r2SCAN+rVV10 predicts that a (010)-oriented surface of La1 Te3 (space group #63) has a WF of 5.21 eV. As measured, La1 Te3 (Cmcm) has a work function of 4.7 eV (film, 20 nm, (010) face, Kelvin probe force microscopy immediately after exfoliation). DFT-PBEsol predicts that a (101)-oriented surface of C1 Pa1 Si2 V2 (space group #123) has a WF of 4.32 eV. DFT-r2SCAN predicts that a (0001)-oriented surface of Al2 N1 O1 Ti4 (space group #164) has a WF of 4.64 eV. r2SCAN+rVV10 gives a (31-2)-oriented surface of Al1 In4 Rh5 (space group #12) a WF of 4.80 eV. DFT-r2SCAN predicts that a (01-13)-oriented surface of As3 Co1 Mn2 (space group #164) has a WF of 4.55 eV. DFT-r2SCAN predicts that the (102) surface of NbAg (space group P4/nmm) has a WF of 4.11 eV. r2SCAN+rVV10 predicts that the (8-3-52) surface of Mg3In4 (space group R-3) has a WF of 3.86 eV. DFT-r2SCAN gives a (210)-oriented surface of Pt1 Sc2 (space group #62) a WF of 3.73 eV.